CsKAsH (space group P3m1) | BEEF-vdW | softest optical mode frequency at q = 0 (negative if unstable): 43.46 cm^-1
Bi4O2S2TeSe (space group Cm, monoclinic) | HSE06+D3(BJ) | formation energy from the elements: -0.6 eV per atom
SrAlSi (space group Cmcm, orthorhombic), cell parameters taken from CaAlSi | r²SCAN | average nearest-neighbor distance: 2.752 angstrom | mean Sr-site bond distance (CN = 17): 3.435 angstrom
CaSb2HfO6 (space group R3) | r²SCAN (remark: doubtful) | total (electronic + ionic) dielectric constant: 9
Y2ZnGe3 (space group P-6m2, hexagonal) | GGA-PBEsol | compression modulus: 82 GPa
Ga2BiAs (space group P-4m2, tetragonal) | PET-OMat-S+D3(BJ) (machine-learned potential) | direction-averaged lattice contribution to the thermal conductivity at 300 K: 8.374 W m-1 K-1 | phonon thermal conductivity κph in the plane normal to c at 300 K: 8.973 W m-1 K-1 | lattice thermal conductivity parallel to c (300 K): 7.176 W m-1 K-1 | Tr(κL)/3 at 300 K with zero isotopic mass variance: 8.424 W m-1 K-1
MgSrCu2 (space group P6_3/mmc, hexagonal), cell parameters taken from MgLaCu2 | AM05+SOC | electronic density of states near the Fermi level (within about 0.2 eV): 0.464 states/eV per atom
PtPdIn (space group C2/m, monoclinic) | PET-OMAD-S (machine-learned potential) | softest optical mode frequency at q = 0 (negative if unstable): 70.95 cm^-1
InGaAlAs3 (space group C222_1, orthorhombic) | MACE-MPA-0 (machine-learned potential) | ΘD (elastic): 271.0 K
Pt6SnSb (space group Fm-3m) | GGA-PBEsol | electronic density of states near the Fermi level (within about 0.2 eV): 0.472 states/eV per atom | polycrystalline shear modulus in the Voigt-Reuss-Hill approximation: 50.58 GPa | Hill-averaged Young's modulus: 141.1 GPa | single-crystal elastic constant C11: 282.5 GPa | single-crystal elastic constant C12: 192.6 GPa | single-crystal elastic constant C44: 54.73 GPa
RbCdP (space group P4/nmm, tetragonal) | PET-OMat-S+D3(BJ) (machine-learned potential) | compression modulus: 29 GPa
MgZrFe4 (space group F-43m, cubic) | PBEsol+DMFT | largest screened d-shell local moment in the paramagnetic phase: 1.282 μB | largest unscreened (instantaneous) d-shell local moment: 2.141 μB | quasiparticle mass enhancement: 2.977
LaTaC2 (space group R-3m, rhombohedral) | r2SCAN+SOC | mean atomic volume: 15 Å^3/atom
MnAgGa (space group P6_3/mmc, hexagonal) | MS-PBEl (remark: doubtful: it includes the strain energy of another functional's geometry) | formation energy from the elements: 0.0 eV per atom
Mo4Cu (space group P-1, triclinic) | PET-OMAD-S (machine-learned potential) | mean atomic volume: 15 Å^3/atom
scheelite-type BaWO4 (space group I41/a), +3% biaxial strain in the (001) plane | r²SCAN | unit cell dimension a: 5.813 angstrom | c-axis length: 12.31 angstrom | D_calc: 6.147 g cm⁻³ | average nearest-neighbor distance: 1.944 angstrom | min. Ba–1NN distance: 2.729 angstrom | distance from barium to the furthest atom in its first coordination sphere: 2.888 angstrom; vs experimental value: unstrained BaWO4 (I41/a): a = 5.615, c = 12.733 Å (powder, diffraction); unstrained BaWO4 (tetragonal, I41/a): density 6.35 g/cm³
BaLaAuTe3 (space group Cmcm, orthorhombic) | HSEsol | calculated E_gap: 1.3 eV
InGa7Se6S2 (space group P3m1, trigonal), under 2 GPa | mTASK | calculated direct gap Eg,dir: 2.272 eV
PdAgC2 (space group R-3m, rhombohedral) | GGA-PBEsol | single-crystal elastic constant C13: 133.2 GPa | single-crystal elastic constant C33: 445.0 GPa | single-crystal elastic constant C44: 29.30 GPa | orientationally averaged unscreened plasma frequency: 4.340 eV | free-carrier plasma energy in the ab plane: 4.707 eV | free-carrier plasma energy in the c direction: 3.490 eV
WRhCu2 (space group P4/mmm, tetragonal) | r²SCAN | electronic density of states near the Fermi level (within about 0.2 eV): 1.032 states/eV per atom | mean Fermi velocity ⟨vF⟩: 3.138 10⁵ m/s | orientationally averaged unscreened plasma frequency: 5.217 eV | free-carrier plasma energy in the ab plane: 5.799 eV | free-carrier plasma energy in the c direction: 3.793 eV | (ρλ)_avg over directions: 7.218 10⁻¹⁶ Ω m²
Ti3TaIn2 (space group P4/mmm, tetragonal), under 10 GPa | HSE06 (remark: without LO-TO splitting) | highest-frequency Γ mode without LO–TO splitting: 280 cm^-1
Ca4O3 (space group P-43m, cubic) | LDA | formation energy from the elements: -2.6 eV per atom
Ga3AlP2Bi2 (space group P3m1, trigonal) | GGA-PBEsol (remark: without LO-TO splitting) | highest-frequency Γ mode without LO–TO splitting: 362 cm^-1
GaAl2BP4 (space group P3m1, trigonal), biaxially strained by +1% in the (0001) plane | DD-r2SCANH | calculated E_gap: 1.5 eV
SrPdO3 (space group P6_3mc, hexagonal) | PET-MAD-S 1.6 (machine-learned potential) | mean atomic volume: 14 Å^3/atom
MgAsO3 (space group R-3, rhombohedral) | HSE06 | calculated E_gap: 3.2 eV
Rb3AlGa2O6 (space group C2/m, monoclinic) | r²SCAN | electron band mass: 0.33 m₀
zinc-blende mercury telluride, biaxially strained by +2.4% in the (001) plane, cell otherwise fixed | LAK | E_strain: 9.542 meV/atom | mean biaxial stress (tension positive): 1.564 GPa
WAg2Cu (space group I4/mmm, tetragonal), cell parameters taken from WRh2Cu | HSEsol | electronic density of states near the Fermi level (within about 0.2 eV): 0.479 states/eV per atom | mean Fermi velocity ⟨vF⟩: 4.519 10⁵ m/s
Na3LiSr2O4 (space group Cm, monoclinic), biaxially strained by +2% in the (100) plane, cell otherwise fixed | r²SCAN | total (electronic + ionic) dielectric constant: 15
Ni2AgZn (space group P4/mmm, tetragonal), under 6 GPa | HISS | calculated E_gap: 0.0 eV
Ga2TeS (space group P-3m1, trigonal), [1-100], [0001] shear strain component = +2.25% | GW (G₀W₀@PBEsol) | calculated E_gap: 1.5 eV